{"compound": "Li2YSc6ZrV2N11", "space_group": "Pm, #6", "system": "(001) facet", "method": "DFT-r2SCAN", "surface energy [J/m²]": 0.46}
{"compound": "PdPt2Au", "space_group": "C2/m", "method": "DFT-r2SCAN", "formation energy [eV per atom]": -0.03}
{"compound": "Th3Sb3As", "space_group": "R3c", "system": "(01-12) surface", "method": "r2SCAN+rVV10", "remark": "may be polar", "surface energy [J/m²]": 1.19}
{"compound": "manganese monogermanide (MnGe)", "space_group": "P213, #198", "system": "(100) facet", "method": "DFT-PBEsol", "surface energy [J/m²]": 1.67}
{"compound": "Ba3Ni3As4", "space_group": "Imm2, #44", "method": "DFT-r2SCAN", "density [g/cm³]": 6.22, "energy above competing phases [meV/atom]": 132, "cohesive energy [eV/atom]": 3.93, "states at Fermi level [per eV per atom]": 0.74}
{"compound": "NaBaTi5OsO14", "space_group": "R3m", "method": "r2SCAN+U, by a search for non-collinear orders", "net moment with spins free to turn [μB per formula unit]": 0.00}
{"compound": "BaNiN", "space_group": "P42/mmc", "method": "DFT-r2SCAN", "volume [Å³ per atom]": 18.6, "lab value": "BaNiN (Pnma): volume 19.89 Å³/atom (diffraction)"}
{"compound": "Ti2ON2", "space_group": "Iba2, #45", "method": "r2SCANh", "calculated band gap [eV]": 1.88}
{"compound": "Te2S5", "space_group": "P42/nmc, #137", "method": "r2SCAN+rVV10", "calculated band gap [eV]": 0.00}
{"compound": "ThNi5", "space_group": "P6/mmm, #191", "method": "DFT-r2SCAN", "magnetic moment [μB per atom]": 0.23}
{"compound": "germanium(IV) oxide (GeO2)", "space_group": "C2/m, #12", "method": "DD-RSH-CAM with spin-orbit coupling", "calculated excess of the least direct gap over the band gap by DD-RSH-CAM [eV]": 0.15}
{"compound": "BaCaLaF7", "space_group": "P21/c, #14", "system": "without spin polarization", "method": "r2SCAN+U", "density [g/cm³]": 4.89}
{"compound": "MnRu3Si4", "space_group": "P21, #4", "method": "DFT-r2SCAN", "density [g/cm³]": 7.58, "cohesive energy [eV/atom]": 5.68, "states at Fermi level [per eV per atom]": 0.088}
{"compound": "CoCrZrO5", "space_group": "P21/c, #14", "method": "r2SCAN+U", "largest atomic moment [μB]": 2.39, "lead of parallel spins over the best other order [meV per magnetic atom]": -40}
{"compound": "antiperovskite Ce3AlN", "method": "DFT-r2SCAN", "density [g/cm³]": 6.46, "cohesive energy [eV/atom]": 4.94, "states at Fermi level [per eV per atom]": 1.154}
{"compound": "HgBeO2", "space_group": "P1, #1", "method": "r2SCAN+rVV10", "calculated least direct gap [eV]": 1.92}
{"compound": "alpha-CrF4", "space_group": "P42/mnm", "method": "r2SCAN+U+rVV10", "formation energy [eV per atom]": -2.59, "lab value": "formation enthalpy -1203 kJ/mol (give or take 0.027, at 298 K, from gas-phase and heterogeneous equilibria)"}
{"compound": "Co2Pd", "space_group": "P-3m1, #164", "method": "DFT-r2SCAN", "shear modulus [GPa]": 87, "Young's modulus [GPa]": 228}
{"compound": "AgCu2SbO4", "space_group": "Cc, #9", "system": "without spin polarization", "method": "r2SCAN+rVV10", "volume [Å³ per atom]": 13.7}
{"compound": "NaZnP", "space_group": "P63/mmc, #194", "method": "DFT-r2SCAN", "shear modulus [GPa]": 32, "Young's modulus [GPa]": 78}
{"compound": "Mn3NiSi", "space_group": "P213, #198", "system": "(111) facet", "method": "DFT-r2SCAN", "surface energy [J/m²]": 1.85}
{"compound": "Zr5Pt3C", "space_group": "P63/mcm, #193", "system": "(20-21) facet", "method": "DFT-r2SCAN", "surface energy [J/m²]": 1.98}
{"compound": "Hf2FeP", "space_group": "P21/m", "method": "DFT-r2SCAN", "largest atomic moment [μB]": 0.98, "magnetisation [T]": 0.00, "size of the spin polarisation at Fermi level [%]": 0.00}
{"compound": "CoSnO4", "space_group": "Pbcn, #60", "method": "r2SCAN+U", "largest atomic moment [μB]": 0.92, "magnetisation [T]": 0.00, "lead of parallel spins over the best other order [meV per magnetic atom]": -5}